DFT-r2SCAN gives BaTaF6 [R-3] a max. atomic moment of 0.38 Bohr magnetons, a volume magnetization μ0M of 0.00 T and a ferromagnetic stabilization energy relative to the lowest competing magnetic order of -2 meV per magnetic atom. DFT-r2SCAN gives Zr25Ge6N8Te4 [C2/m] (remark: the magnetic order is undecided) a max. atomic moment of 0.06 Bohr magnetons, a volume magnetization μ0M of 0.00 T and an absolute value of the spin polarization at EF of 0.00 %. DFT-r2SCAN predicts that Pd3Bi3O11 [Pn-3, no. 201] (remark: the magnetic order is undecided) has a max. atomic moment of 0.09 Bohr magnetons, a volume magnetization μ0M of 0.03 T, an absolute value of the spin polarization at EF of 8 % and a ferromagnetic stabilization energy relative to the lowest competing magnetic order of 17 meV per magnetic atom. DFT-r2SCAN predicts that Ga4Fe [Im-3m, no. 229] has a max. atomic moment of 1.91 Bohr magnetons, a volume magnetization μ0M of 0.25 T, an absolute value of the spin polarization at EF of 66 % and a ferromagnetic stabilization energy relative to the lowest competing magnetic order of 216 meV per magnetic atom. DFT-HSE06 gives Cu3AgO4 [P2/m, no. 10] (remark: the magnetic order is undecided) a max. atomic moment of 0.70 Bohr magnetons and a volume magnetization μ0M of 0.00 T. HSE06+D3 predicts that copper(II) chloride [Pnnm, no. 58] (remark: the magnetic order is undecided) has a max. atomic moment of 0.65 Bohr magnetons, a volume magnetization μ0M of 0.00 T and a ferromagnetic stabilization energy relative to the lowest competing magnetic order of -1 meV per magnetic atom. As measured, CuCl2 (C2/m) has an ordered moment of 0.5 μB (for Cu, at 2 K, by neutron diffraction, on a powder). DFT-r2SCAN gives HfZr2TiFe6Al2 [P3m1] a max. atomic moment of 2.31 Bohr magnetons, a volume magnetization μ0M of 0.00 T and an absolute value of the spin polarization at EF of 0.00 %. r2SCAN+U predicts that NaMn2FeO6 [Pnma] has a max. atomic moment of 3.94 Bohr magnetons, a volume magnetization μ0M of 0.12 T and a ferromagnetic stabilization energy relative to the lowest competing magnetic order of -42 meV per magnetic atom. r2SCAN+U gives VCo2F6 [P4_2/mnm, no. 136] a max. atomic moment of 2.63 Bohr magnetons, a volume magnetization μ0M of 0.00 T and a ferromagnetic stabilization energy relative to the lowest competing magnetic order of -25 meV per magnetic atom. OFR2 predicts that CuAu-type PtNi has a max. atomic moment of 0.77 Bohr magnetons, a volume magnetization μ0M of 0.48 T, an absolute value of the spin polarization at EF of 57 % and a ferromagnetic stabilization energy relative to the lowest competing magnetic order of 31 meV per magnetic atom. Experiment gives Ni0.5Pt0.5 (alloy, Fm-3m) an ordered moment of 0.28 μB (for Ni, magnetic diffuse neutron scattering). Experiment gives PtNi (disordered, Fm-3m) a saturation moment per atom of 0.25 μB (disordered, vibrating sample magnetometer). DFT-r2SCAN gives La2NpO6 [Fddd] a max. atomic moment of 1.00 Bohr magnetons, a volume magnetization μ0M of 0.00 T and a ferromagnetic stabilization energy relative to the lowest competing magnetic order of -3 meV per magnetic atom. DFT-r2SCAN gives Mn3Fe7Ge6 [P-62m] a max. atomic moment of 3.39 Bohr magnetons, a volume magnetization μ0M of 1.46 T, an absolute value of the spin polarization at EF of 38 % and a ferromagnetic stabilization energy relative to the lowest competing magnetic order of 10 meV per magnetic atom. DFT-r2SCAN predicts that Ni2Y2O7 [P-1, no. 2] (remark: the magnetic order is undecided) has a max. atomic moment of 1.93 Bohr magnetons and a volume magnetization μ0M of 0.48 T. DFT-r2SCAN predicts that FeYB4 [Pbam, no. 55] (remark: the magnetic order is undecided) has a max. atomic moment of 1.62 Bohr magnetons, a volume magnetization μ0M of 0.00 T, an absolute value of the spin polarization at EF of 0.00 % and a ferromagnetic stabilization energy relative to the lowest competing magnetic order of 0.0 meV per magnetic atom. r2SCAN+rVV10 predicts that Mg8MoCd8Sn15As32 [P-4] (remark: the magnetic order is undecided) has a max. atomic moment of 1.23 Bohr magnetons, a volume magnetization μ0M of 0.01 T and a ferromagnetic stabilization energy relative to the lowest competing magnetic order of -1 meV per magnetic atom. DFT-r2SCAN predicts that MoNb11Ga3MnO36 [P1, no. 1] (remark: the magnetic order is undecided) has a max. atomic moment of 4.07 Bohr magnetons, a volume magnetization μ0M of 0.09 T and a ferromagnetic stabilization energy relative to the lowest competing magnetic order of 0.0 meV per magnetic atom.